Calculated properties

Crystal & Symmetry & Method & Remark & Result & experiment \\
\hline
Ag2BrCl & P4/mmm & DFT (r2SCAN) & - & density ρ 6.03 g/cm^3; decomposition energy ΔEd (compound minus competing phases) 6 meV per atom; atomisation energy per atom 2.63 eV/atom & - \\
Ge1 N4 Si2 & P2_1/m, No. 11 & hybrid DFT (HSE06) & - & ΔHf -0.81 eV/atom & - \\
Ac2 C1 Cl2 & R-3m, No. 166 & r2SCAN+rVV10 & - & magnetization M 0.00 μB/atom & - \\
LaPd3 & I4/mmm & DFT (r2SCAN) & - & r2SCAN square-wire resistivity ρ (w = 8 nm, T = 300 K) 42.5 micro-ohm cm & - \\
Ba1 Ge2 Ir1 Sb1 & I4mm, No. 107 & DFT (r2SCAN) & - & average volume per atom 23.1 Å³ per atom & - \\
Ce1 Si2 & P6/mmm, No. 191 & DFT (PBEsol) & - & common logarithm of the Kondo scale TK in K 3.3; P(4f⁰) for Ce (Kondo model) 19 %; average 4f hybridisation strength Δ in the 3 eV window just below EF 100 meV & - \\
F3 Sb1 & C222_1, No. 20 & r2SCAN+rVV10 & - & average volume per atom 16.5 Å³ per atom & F3 Sb1 (Ama2): volume 16.76 Å³/atom (diffraction) \\
GeCl2 & P-3 & r2SCAN+rVV10 & - & ΔHf -0.91 eV/atom & - \\
CaZn5 & P6/mmm & PBEsol with the coupling to phonons & - & Sommerfeld coefficient 6.52 mJ/(mol K²) & - \\
NaSbSe2 & R-3m & r2SCAN+rVV10 & - & theoretical Kane energy at the minimum direct band gap 0.64 eV; theoretical absorption onset relative to the band gap 0.52 eV & - \\
PbLaAlS4 & P21 & DFT (r2SCAN) & - & theoretical minimum direct band gap 2.92 eV & - \\
Fe1 N1 & F-43m, No. 216 & DFT (r2SCAN) & - & density ρ 5.30 g/cm^3; decomposition energy ΔEd (compound minus competing phases) -106 meV per atom; atomisation energy per atom 4.88 eV/atom & - \\
Al2 Pd1 Ru1 & Fm-3m, No. 225 & DFT (PBEsol) & - & theoretical bandgap 0.00 eV & - \\
TaCCl & Pmmn & r2SCAN+D4 & - & density ρ 6.78 g/cm^3; D(EF) 0.003 per eV per atom & - \\
As1 Nd1 Te1 & Pnma, No. 62 & r2SCAN+rVV10 & 4f levels left out & theoretical minimum direct band gap 0.29 eV & - \\
Ca1 Cd4 Mg1 & F-43m, No. 216 & DFT (r2SCAN) & - & width of the photon-energy interval showing hyperbolic behaviour 0.00 eV; CIE 1976 a,b chroma 1; L* 93; colour coordinate a* -1; b* (yellowness/blueness) 0.00; lowest of the three principal plasma energies 5.80 eV & - \\